DFT results

rhombohedral Ag2PdCs2 [R-3m]; DFT (r2SCAN) (remark: the magnetic order is undecided); maximum magnetic moment on an individual atom 0.01 μ_B; saturation magnetization 0.02 T; abs(P(EF)) 19 %
Cr3Si-type NiV3; r2SCAN, from the Fermi surface; average Drude plasma frequency 2.52 eV
rhombohedral ULu6O12 [R-3]; Boltzmann equation in r2SCAN; fraction of the phonon thermal conductivity carried by interband tunneling at 300 K (r2SCAN BTE) 8.65 %; ratio of maximum to minimum directional lattice thermal conductivity at 300 K from the Boltzmann transport equation with the r2SCAN functional 1.37; lowest principal lattice thermal conductivity at 300 K from the phonon Boltzmann equation with r2SCAN force constants 4.58 W/mK; ⟨Γ/ω⟩ (phonon BTE, r2SCAN, 300 K) 2.09 %; average lattice thermal conductivity at 300 K (r2SCAN) 5.1 W/mK
hexagonal GaTe [P63/mmc]; Boltzmann equation in r2SCAN+rVV10; fraction of the phonon thermal conductivity carried by interband tunneling at 300 K (r2SCAN BTE) 0.29 %; ratio of maximum to minimum directional lattice thermal conductivity at 300 K from the Boltzmann transport equation with the r2SCAN functional 10.30; lowest principal lattice thermal conductivity at 300 K from the phonon Boltzmann equation with r2SCAN force constants 1.73 W/mK; ⟨Γ/ω⟩ (phonon BTE, r2SCAN, 300 K) 0.63 %; directionally averaged lattice thermal conductivity κL at 300 K from the r2SCAN phonon BTE 12.45 W/mK; vs expt.: GaTe (C2/m): thermal conductivity 8 W/(m K) (single crystal, 300 K, laser flash)
tetragonal Al3Mn [I4/mmm]; r2SCAN+rVV10; computed E_gap 0.0 eV; vs expt.: Al3Mn (phase not stated): band gap 0 eV (metallic, no gap)
monoclinic Mo3La2O12 [C2/c], temperature: 900, carriers: electrons, doping: 19; r2SCAN+U; computed band-gap energy (incl. SOC) 4.07 eV; vs expt.: Mo3La2O12 (crystalline Mo3La2O12 with isolated MoO4 tetrahedra, C2/c): band gap 3.6 eV (powder, diffuse reflectance)
trigonal Tl2Ca2N [P-3m1], spin-orbit: if heavy; the Boltzmann equation for a metal (on r2SCAN's electron-phonon coupling, with PBEsol's spin-orbit correction); intrinsic (phonon-limited) resistivity ρe-ph at T = 300 K (r²SCAN plus SOC correction, if any) 108.78 μΩ cm; r2SCAN electron-phonon resistivity at 300 K in the lowest-resistivity direction, including any SOC correction 72.57 μΩ cm; maximum-to-minimum directional resistivity ratio from r2SCAN with any spin-orbit coupling correction 626.66; electron λ_mfp (300 K, r2SCAN, any SOC correction applied) 5.3 nm; Drude momentum relaxation time of electrons at 300 K in r2SCAN, with any spin-orbit coupling correction included 8.2 fs; r2SCAN square-wire resistivity ρ (w = 8 nm, T = 300 K, any SOC correction included) 95.0 μΩ cm
rhombohedral ZrYN2 [R-3m], spin-orbit: if heavy; r2SCAN with the coupling to phonons; Sommerfeld coefficient γ (r2SCAN, SOC-corrected where applicable) 3.20 mJ/(mol K²)
pyrochlore Nb2Hg2O7, gap: HSE06, wavelength: 589, thickness: 500; r2SCAN with independent particles and HSE06's gap, at 589 nm; index of refraction at λ = 589 nm (if hν is below the direct bandgap) 2.57; Δn at 589 nm (for hν < direct Eg) 0.000
orthorhombic Zr2Ge3Si [Pmma]; DFT (r2SCAN); heat of formation -0.6 eV atom⁻¹
Sc3ReO [Cmcm], (130) surface; DFT (r2SCAN); electron work function 3.4 eV
hexagonal GaZr2N [P6_3/mmc], element: Ga; r2SCAN, harmonic; 1D u_rms(Ga) at 298 K (r2SCAN) 0.103 Å